First-principles data

With HISS+SOC, we obtain for a 2D sheet of ordered W0.6Mo0.4S1.4Se0.6 (space group Cm) (1 layer) (remark: doubtful) an ionization energy of 5.7 eV. Calculations on the Cd3Se2Te(010) surface (space group Imm2) (19.8 Å film) with r2SCAN+SOC yield an ionization energy of 5.5 eV. Calculations on the TlSe-type In0.5Ga0.5Se(100) surface (space group I4/mcm) (4.1 Å film) with r2SCAN yield an ionization energy of 5.6 eV. With PBEsol, we obtain for the Sr2InNbO6(010) surface (space group P2_1/c) (8.6 Å film) an ionization energy of 5.8 eV. Calculations on the ordered In0.8Ga0.2As0.6Sb0.4(010) surface (space group Cm) (8.7 Å film) with N12-SX yield an ionization energy of 4.9 eV. Calculations on the Rb2CdO2(001) surface (space group Pbcn) (6.3 Å film) with r2SCAN yield an ionization energy of 2.2 eV. Calculations on the ordered Sc0.4In0.6N(11-20) surface (space group R3m) (7.0 Å film) with HISS yield an ionization energy of 5.4 eV. Calculations on the ordered Cd0.8Hg0.2S0.2Te0.8(11-20) surface (space group R3m) (9.0 Å film) with r2SCAN yield an ionization energy of 5.5 eV. With HSE06, we obtain for the Cs4ZnAs2(11-20) surface (space group R-3m) (6.2 Å film) an ionization energy of 1.9 eV. With rev-vdW-DF2, we obtain for a 2D sheet of ordered AgBr0.5I0.5 (space group P6_3mc) (2 layers) (remark: doubtful) an ionization energy of 6.2 eV. With HISS, we obtain for a sheet of HfTiS4 (space group C2/m) (3 layers) an ionization energy of 7.0 eV. Calculations on the BeCdSe2(010) surface (space group Pna2_1) (11.9 Å film) with HSE12s yield an ionization energy of 6.5 eV. Calculations on the Tl2HSBr(100) surface (space group P2_1/m) (6.0 Å film) with r2SCAN yield an ionization energy of 5.2 eV. With GAM, we obtain for the Ag2CdGeSe3Te(010) surface (space group Cm) (16.8 Å film) an ionization energy of 5.4 eV. Calculations on the (110) surface of antifluorite Mg2Ge (space group Fm-3m) (11.2 Å film) with HSE06 yield an ionization energy of 4.1 eV. With LDA, we obtain for the ordered Sc0.5Ga0.25Al0.25N(010) surface (space group C2/m) (4.6 Å film) an ionization energy of 4.2 eV. Calculations on the MgAl2GeO6(110) surface (space group C2/c) (12.5 Å film) with r2SCAN yield an ionization energy of 6.7 eV. Calculations on a 2D sheet of MoSeTe with HSE06 yield an ionization energy of 5.4 eV. With PBEsol, we obtain for the stannite copper cadmium germanium sulfide(100) surface (10.9 Å film) an ionization energy of 5.9 eV. With PBEsol, we obtain for a 2D sheet of Bi2SbGaTe6 (space group Pm) (1 layer) an ionization energy of 5.1 eV. Calculations on the KAuTe2(100) surface (space group P4/mbm) (8.0 Å film) with LDA yield an ionization energy of 5.5 eV. With LDA, we obtain for a sheet of Ga6Te4SeS (space group Cm) (2 layers) (remark: doubtful) an ionization energy of 5.5 eV. With rVV10, we obtain for a sheet of PtS2Cl2 (space group C2/m) (3 layers) an ionization energy of 7.0 eV. With r2SCAN, we obtain for the (100) surface of ZrSnO4 (space group I-4m2) (9.9 Å film) an ionization energy of 6.8 eV. With SCAN+rVV10, we obtain for the Zn2ZrF8(001) surface (space group C2/m) (4.3 Å film) an ionization energy of 8.7 eV. Calculations on the (11-20) surface of FrLuSe2 (space group R-3m) (8.2 Å film) with PBEsol yield an ionization energy of 4.2 eV. Calculations on the matlockite-type gadolinium oxychloride(100) surface (9.7 Å film) with HSE06 yield an ionization energy of 6.6 eV. Calculations on a 2D sheet of zirconium diselenide (space group R-3m) (1 layer) with HSE06+D3 yield an ionization energy of 6.2 eV. As measured, ZrSe2 (P-3m1) has an ionisation energy of 6.12 eV (single crystal, (001) face, photoemission). With PBEsol, we obtain for the ordered Cd0.8Zn0.2S0.8Se0.2(11-20) surface (space group R3m) (8.2 Å film) an ionization energy of 5.9 eV. Calculations on a 2D sheet of CuC3NH4I (space group P-1) (2 layers) with r2SCAN+D3(BJ) yield an ionization energy of 4.5 eV. With rev-vdW-DF2, we obtain for titanium incorporated on the hafnium sublattice in a sheet of hafnium disulfide (25% Ti) an ionization energy of 6.5 eV. Calculations on the ordered Cd0.5Hg0.5S(100) surface (space group Pna2_1) (10.8 Å film) with HSE06 yield an ionization energy of 6.3 eV.